Computed values

zinc-blende GaP (F-43m, no. 216), (110) face, d_slab = 15.6 Å
functional: PBE0@PBE
ionization potential (IP): 6.08 eV
observed: ionisation energy = 5.95 eV ((110) face)

MgO (magnesium oxide), (110) thin film, ~8 Å thick
functional: HSE06@PBE
ionization potential (IP): 6.78 eV

CsCl-type CsI (Pm-3m, no. 221), (110) face, d_slab = 15.9 Å
functional: PBE0@PBE
ionization potential (IP): 6.03 eV
observed: CsI (Pm-3m): ionisation energy = 6.45 eV (photoelectric threshold)

BiOBr, Pb substituting for Bi in a sheet, 1 in 8
functional: DFT (PBEsol)
remark: doubtful
ionization potential (IP): 6.79 eV

In2GaSe3 (indium gallium selenide) (Cm, no. 8), isolated sheet, 1L
functional: PBE+D3(BJ)
ionization potential (IP): 5.84 eV

NaNO2 (Imm2, no. 44), (110) face, d_slab = 15.2 Å
functional: DFT (PBEsol)
ionization potential (IP): 5.67 eV

GeSnO4 (Cmmm, no. 65), (100) face, d_slab = 6.5 Å
functional: HSE06@PBE
ionization potential (IP): 9.52 eV

wurtzite CdO, (11-20) face, d_slab = 7.3 Å
functional: DFT (PBEsol)
ionization potential (IP): 6.00 eV

BaCO3 (Pnma, no. 62), (001) face, d_slab = 17.7 Å
functional: PBE+D3(BJ)
ionization potential (IP): 4.00 eV

TaPO5, (100) thin film, thickness t ≈ 10 Å (ordered-cell indices), Se substitution at the outermost O sites
functional: rVV10
ionization potential (IP): 5.58 eV

Si2GeSn (P3m1, no. 156), (11-20) face, 4.1 Å film with H-terminated surfaces
functional: AM05
ionization potential (IP): 5.31 eV

Cd2HgSeTe2 (Imm2, no. 44), (010) face, d_slab = 4.6 Å
functional: DFT (r2SCAN)
ionization potential (IP): 5.55 eV

Mg2OsH6 (magnesium osmium hydride) (Fm-3m, no. 225), (111) face, d_slab = 3.8 Å
functional: HSE06@PBE
ionization potential (IP): 6.10 eV

SnSi3 (Cmcm), (001) surface, 4.0 Å film, hydrogen-capped
functional: DFT (r2SCAN)
ionization potential (IP): 5.20 eV

SnSiO4 (Cmmm, no. 65), (010) face, d_slab = 6.5 Å
functional: HSE06@PBE
ionization potential (IP): 8.87 eV

HfO2 (P42/nmc), (100) surface, 9.0 Å film
functional: DFT-LDA
ionization potential (IP): 5.54 eV

Janus PtSSe, isolated sheet, thickness of 2 layers
functional: PBE+D3(BJ)
remark: doubtful
ionization potential (IP): 5.67 eV

YTaO4 (yttrium tantalum oxide) (P21, no. 4), (100) face, d_slab = 15.5 Å
functional: HSE06@PBE
ionization potential (IP): 7.95 eV

SnScSbTe4, isolated sheet
functional: DFT (PBE)
remark: doubtful
ionization potential (IP): 4.22 eV

Bi2O2Se (I4/mmm, no. 139), (100) face, d_slab = 7.9 Å
functional: DFT (PBE)
ionization potential (IP): 4.93 eV
observed: Bi2O2Se (I4/mmm): ionisation energy = 5.1 eV (n-type, valence band level)

W2MoS6 (tungsten molybdenum sulfide) (Cm, no. 8), isolated sheet, thickness of 2 layers
functional: optB88-vdW
remark: doubtful
ionization potential (IP): 5.55 eV

YVO4 (yttrium vanadium oxide) (I41/amd, no. 141), (100) face, d_slab = 7.1 Å
functional: optB86b-vdW
ionization potential (IP): 7.48 eV

GaAlN2 (P-4m2), (100) surface, 11.0 Å film
functional: DFT-LDA
ionization potential (IP): 5.90 eV

chalcopyrite AgInSe2, (110) face, d_slab = 6.4 Å
functional: DFT (r2SCAN)
ionization potential (IP): 5.89 eV

BiSbTeSe2, isolated sheet
functional: DFT (r2SCAN)
remark: doubtful
ionization potential (IP): 5.53 eV

LiLaTiO4 (P4/nmm), (100) surface, 3.8 Å film
functional: PBEsol+U
ionization potential (IP): 5.73 eV

RbO (Immm), (100) surface, 4.2 Å film
functional: DFT (PBE)
ionization potential (IP): 1.75 eV

Ga2SeS (C2/m, no. 12), isolated sheet, thickness of 2 layers
functional: r2SCAN+D3(BJ)
ionization potential (IP): 5.87 eV

3C-SiC, (110) face, 4.6 Å film with H-terminated surfaces
functional: DFT-LDA
ionization potential (IP): 5.41 eV

diamond-cubic Ge (Fd-3m, no. 227), (001) face, 4.3 Å film with H-terminated surfaces
functional: DFT (PBE)
ionization potential (IP): 5.47 eV

Ga4PAs3 (R3m, no. 160), (11-20) face, d_slab = 6.0 Å
functional: DFT (PBEsol)
ionization potential (IP): 5.07 eV

AlAs (aluminum arsenide), (10-10) thin film, thickness of about 14 Å, with substitution of the outermost As by N
functional: PBE+D3(BJ)
ionization potential (IP): 4.71 eV